[LDA] C54 TiSi2 in Fddd, (010) surface, 6.1 Å film: density of states N(E) averaged over approximately E_F ± 0.2 eV = 0.606 states/eV per atom
[PBEsol] MnP-type PdGe in Pnma, (010) surface, 5.4 Å film: surface formation energy = 1.31 J/m2
[PW91] orthorhombic NiCoGeSi in Pmn2₁, orthorhombic, (010) surface, 10.6 Å thick layer: work function Φ = 4.74 eV
[LDA] LiGe in I41/amd, Si substituting for Ge (site 1 of 2), 16.7% Si: density of states N(E) averaged over approximately E_F ± 0.4 eV = 0.216 states/eV per atom
[LDA] monoclinic ZnSn₂O₃ in C2/m, monoclinic, (100) surface, 4.4 Å thick layer: ionization potential = 4.90 eV
[LDA] rhombohedral Al₂InScO₆ in R3, rhombohedral: formation energy per atom = -3.17 eV/atom
[LDA] trigonal GeSSe in P3m1, trigonal: average volume per atom = 20.0 A^3/atom
[r2SCAN] Cu in Fm-3m: average volume per atom = 11.4 A^3/atom; vs lab value: volume = 11.81 Å³/atom (diffraction)
[PBEsol] zincblende mercury(II) telluride: average volume per atom = 34.7 A^3/atom; vs lab value: volume = 34.01 Å³/atom (diffraction)
[GFN1-xTB (tight binding)] InGa2Al2AsP4 in Cm: average volume per atom = 22.6 A^3/atom
[rev-vdW-DF2] SnGeSeTe in Pmc21, sheet, 2 layers: average distance from each atom to its closest neighbor = 2.718 Å, thickness t measured between outermost atomic centres = 8.614 Å, avg. interlayer spacing = 5.703 Å
[PBE] tetragonal NiCoHfSi₂ in I4̄m2, tetragonal, (100) surface, 7.4 Å thick layer: density of states N(E) averaged over approximately E_F ± 0.2 eV = 0.805 states/eV per atom
[PBE] trigonal FeLiRb₂F₆ in P3̄m1, trigonal: formation energy per atom = -2.63 eV/atom
[PBEsol] FeB-type TiSi in Pnma, (100) surface, 12.9 Å film: average distance from each atom to its closest neighbor = 2.448 Å, separation of the film's two opposite outermost atomic planes = 11.30 Å, shortest interatomic distance d_min = 2.365 Å
[EAM (force field)] tetragonal PdPtFe₂ in I4/mmm, tetragonal: polycrystalline shear modulus in the Voigt-Reuss-Hill approximation = 55.78 GPa, Hill Young's modulus E_H = 152.8 GPa, C11 = 256.6 GPa, C12 = 172.2 GPa, C13 = 179.1 GPa, C33 = 201.4 GPa
[LDA] orthorhombic BiBa₄P in Cmcm, orthorhombic (remark: doubtful: it includes the strain energy of another functional's geometry): formation energy per atom = -0.76 eV/atom
[r2SCAN] trigonal Al₃Cu₂ in P3̄m1, trigonal: lattice constant a = 4.100 Å, length of lattice vector c = 4.990 Å; vs lab value: a = 4.106, c = 5.094 Å (τ3)
[PBE] L10 CuNi, (101) surface, 10.0 Å thick layer (remark: doubtful: it includes the strain energy of another functional's geometry): surface formation energy = 1.87 J/m2
[PBE] WCuAl4 in Cmme, Ni substituting for Cu, 1 in 6: density of states N(E) averaged over approximately E_F ± 0.4 eV = 0.417 states/eV per atom
[PBE] δ3-molybdenum mononitride, point defect O_N (site 2 of 2), 1 out of 16: lattice constant a = 5.740 Å, length of lattice vector c = 5.695 Å, mean dopant–neighbour distance over the 6 closest atoms = 2.251 Å, change in cell volume per atom = 0.252 %
[revPBE] orthorhombic ordered Hf₀.₂₅Zr₀.₇₅O₂ in Pmm2, orthorhombic, point defect Nb_Zr (site 1 of 2), 1 out of 6: total spin moment per cell = 1 μ_B, largest atomic spin magnetic moment = 0.717 μ_B
[PW91] rocksalt scandium(III) nitride, (001) surface, 6.7 Å thick layer: electron affinity χ = 3.37 eV
[PBE] PbSb2O6-type calcium metaantimonate in P3̄1m, trigonal, (112̄0) surface, 8.0 Å thick layer: calculated band gap E_g = 1.70 eV; vs lab value: bulk CaSb2O6 (layered structure, P-31m): band gap = 3.6 eV
[r2SCAN] Mg2ZnCd3O6 in Cm: formation energy per atom = -1.76 eV/atom
[RPBE] tetragonal SnPbTe₂ in P4/mmm, tetragonal: calculated band gap E_g = 0.16 eV
[PBEsol] tetragonal CrCaF₄ in I4/mcm, tetragonal, point defect V_Cr×, simulation box of 24 atoms: total spin moment per cell = 10 μ_B, largest atomic spin magnetic moment = 3.416 μ_B
[PBE] rocksalt nickel monohydride: Fermi-surface average of v_F = 4.073 10⁵ m/s
[PBEsol] monoclinic Pt₅Ni₃GeSi₇ in Pm, monoclinic: calculated band gap E_g = 0.00 eV
[PBE+D3(BJ)] monoclinic aluminium orthophosphate (AlPO₄) in P2₁, monoclinic: calculated lowest direct bandgap = 5.708 eV
[LDA] trigonal Ga₃AlSeS₃ in P3m1, trigonal: directionally averaged hole effective mass (harmonic mean) = 0.373 m0
[revPBE] monoclinic Ti₂HfSiO₈ in Pm, monoclinic: conduction-band effective mass = 1.09 m0
[PBEsol] InGa3Al2N6 in P3m1, Cd substituting for Al (site 1 of 2), 1 in 6: ΔE_sub = 4.94 eV